Simulation summary

Crystal & Symmetry & System & observed & Method & Calculated energy band gap [eV] \\
\hline
nitrogen & R-3c & - & N2 (Pa-3): optical gap 8.5 eV (film, 6 K, VUV absorption) & DSH & 15.02 \\
kyanite (Al$_2$SiO$_5$) & P-1 & -0.8% uniaxial strain parallel to [100] & unstrained Al2SiO5 (kyanite, P-1): band gap 9.4 eV (300 K, normal-incidence specular reflectance) & r²SCAN & 6.69 \\
C$_6$H$_6$S$_6$ & P2$_1$/c & +1.6% uniaxial strain parallel to [010] & - & r²SCANh & 3.39 \\
Ti-Zn-Al compound TiZnAl & P6$_3$/mmc & - & - & HSE & 0.00 \\
V-Re compound V$_2$Re$_7$ & P-3m1 & -2.4% isotropic strain within the (0001) plane & - & HSE & 0.00 \\
SeOH$_2$ & Pca2$_1$ & P = 1.5 GPa & - & RS-DDH & 3.70 \\
Rb2PdH6 & Fm-3m & -1% biaxial strain in the (001) plane & - & HSE & 4.49 \\
Mg$_2$TiSiN$_4$ & Pm & - & - & HSE & 4.20 \\